{"compound": "InGa3Al2P6 (indium gallium aluminum phosphide)", "space_group": "#146", "method": "HSE06@PBE", "calculated band-gap energy [eV]": 2.15}
{"compound": "alpha-SnSe", "space_group": "Pnma", "system": "-0.8% biaxial strain in the (100) plane", "method": "GLLB-SC", "calculated minimum direct band gap [eV]": 1.137, "expt.": "unstrained SnSe (orthorhombic layered, Pnma): smallest direct gap = 1.06 eV (single crystal, 300 K, spectroscopic ellipsometry)"}
{"compound": "Hf2MoTiO8 (hafnium molybdenum titanium oxide)", "space_group": "#111", "method": "PBEsol", "volume per atom [Å^3/atom]": 10.3}
{"compound": "InKH2O2", "space_group": "C2", "method": "r2SCAN+D3(BJ)", "remark": "doubtful: it includes the strain energy of another functional's geometry", "enthalpy of formation [eV/atom]": -1.18}
{"compound": "ReWMo2S8 (rhenium tungsten molybdenum sulfide)", "space_group": "#187", "method": "r²SCAN", "remark": "doubtful: it includes the strain energy of another functional's geometry", "enthalpy of formation [eV/atom]": -0.78}
{"compound": "LiSbTi2S6", "space_group": "#146", "system": "-0.75% [0001] uniaxial strain", "method": "SevenNet-l3i5 (machine-learned potential)", "volume per atom [Å^3/atom]": 20.0}
{"compound": "In3AlP4 (indium aluminum phosphide)", "space_group": "#160", "method": "MACE-MPA-0 (machine-learned potential)", "enthalpy of formation [eV/atom]": -0.31}
{"compound": "Pt2Al3 intermetallic", "space_group": "#164", "method": "MEAM (force field)", "remark": "without LO-TO splitting", "maximum zone-center phonon frequency (no LO-TO splitting) [cm-1]": 457}
{"compound": "Nb3RuN4 (niobium ruthenium nitride)", "space_group": "#156", "method": "PW91+SOC", "density of states within about 0.2 eV of the Fermi energy [states/eV per atom]": 0.433}
{"compound": "Ge2SiC", "space_group": "#25", "method": "r²SCAN", "density of states within about 0.2 eV of the Fermi energy [states/eV per atom]": 0.208, "mean carrier speed at the Fermi energy [10⁵ m/s]": 9.471}
{"compound": "SrNi2Ag3 intermetallic", "space_group": "#191", "system": "+1% (0001) biaxial strain, out-of-plane dimension fixed", "method": "PBEsol", "E_strained − E_unstrained [meV/atom]": 2.204, "direction-averaged in-plane stress σip (positive for tension) [GPa]": 1.981}
{"compound": "tellurium dibromide (TeBr2)", "space_group": "#136", "method": "r2SCAN+D3(BJ)", "volume per atom [Å^3/atom]": 42.3}
{"compound": "Sn5S8Se2", "space_group": "#164", "system": "P-3m1 configuration, 10% heteroatomic pairs", "method": "PBE+D3(BJ)", "enthalpy of formation [eV/atom]": -0.51}
{"compound": "Mg2PI", "space_group": "#160", "system": "at the lattice parameters of Mg2PBr", "method": "PBE+D3", "bulk modulus [GPa]": 44}
{"compound": "HfZr2SiO8", "space_group": "#38", "method": "MACE-MPA-0 (machine-learned potential)", "lowest Γ-point phonon frequency excluding acoustic modes (imaginary reported as negative) [cm-1]": -60.81}
{"compound": "W2Mo2S7Se", "space_group": "Pm", "method": "PET-OMAD-S+D3(BJ) (machine-learned potential)", "enthalpy of formation [eV/atom]": -1.01}
{"compound": "Cs2Pb2Cl3Br3", "space_group": "Pmm2", "method": "SevenNet-l3i5 (machine-learned potential)", "enthalpy of formation [eV/atom]": -1.48}
{"compound": "Al4As3Sb", "space_group": "#8", "method": "GFN1-xTB (tight binding)", "lowest Γ-point phonon frequency excluding acoustic modes (imaginary reported as negative) [cm-1]": -25.68}
{"compound": "Ga3InN4 (gallium indium nitride)", "space_group": "#156", "method": "GFN1-xTB (tight binding)", "volume per atom [Å^3/atom]": 13.9}
{"compound": "Pb2CGe", "space_group": "P-4m2", "method": "PBEsol", "bulk modulus [GPa]": 57}
{"compound": "silver indium oxide (AgInO2)", "space_group": "#123", "method": "r2SCAN+D3(BJ)", "enthalpy of formation [eV/atom]": -0.69}
{"compound": "strontium lanthanum aluminate (SrLaAlO4)", "space_group": "#107", "method": "PBEsol", "lowest Γ-point phonon frequency excluding acoustic modes (imaginary reported as negative) [cm-1]": 119.8}
{"compound": "Sc2InGaSe6 (scandium indium gallium selenide)", "space_group": "#146", "system": "+1% biaxial strain parallel to (0001)", "method": "HSE06", "calculated minimum direct band gap [eV]": 1.620}
{"compound": "SnSi2Ge3", "space_group": "#156", "method": "LDA", "bulk modulus [GPa]": 72}
{"compound": "TiAlO3 (titanium aluminum oxide)", "space_group": "#161", "method": "LDA", "volume per atom [Å^3/atom]": 9.2}
{"compound": "Hg2BiCl", "space_group": "R3m", "method": "r²SCAN", "remark": "doubtful: it includes the strain energy of another functional's geometry", "enthalpy of formation [eV/atom]": -0.15}
{"compound": "Mg5SnO6 (magnesium tin oxide)", "space_group": "#8", "method": "PBEsol", "remark": "doubtful", "direction-averaged hole mass mh (harmonic mean) [mₑ]": 3.968}
{"compound": "KLaTi2O6", "space_group": "Amm2", "method": "LDA", "electron band mass [mₑ]": 0.89}
{"compound": "In2PAs", "space_group": "#115", "system": "under an applied pressure of 2 GPa", "method": "PBEsol", "lattice parameter along the a axis [angstrom]": 4.184, "lattice parameter c [angstrom]": 5.903, "crystallographic density Dx [g/cc]": 5.391, "mean nearest-neighbour distance [angstrom]": 2.546, "shortest In–neighbor distance in the first coordination shell [angstrom]": 2.532, "distance from indium to the furthest atom in its first coordination sphere [angstrom]": 2.589}
{"compound": "HfZrGe2O8", "space_group": "#82", "system": "-3% (001) biaxial strain, out-of-plane dimension fixed", "method": "r²SCAN", "remark": "doubtful", "electron band mass [mₑ]": 1.26}
{"compound": "Fe5Ni", "space_group": "Cmmm", "system": "+1% uniaxial strain along [100]", "method": "PBEsol", "density of states within about 0.2 eV of the Fermi energy [states/eV per atom]": 1.049, "spin polarisation of the electronic states near the Fermi level [%]": 13.89, "largest atomic spin magnetic moment [Bohr magnetons]": 2.341, "E_strained − E_unstrained [meV/atom]": 0.439, "longitudinal stress in uniaxial tension (+) or compression (−) [GPa]": 1.069}
{"compound": "KLaRu2O6 (potassium lanthanum ruthenium oxide)", "space_group": "#123", "method": "r²SCAN", "remark": "doubtful", "net magnetic moment μ [μB per atom]": 0.40}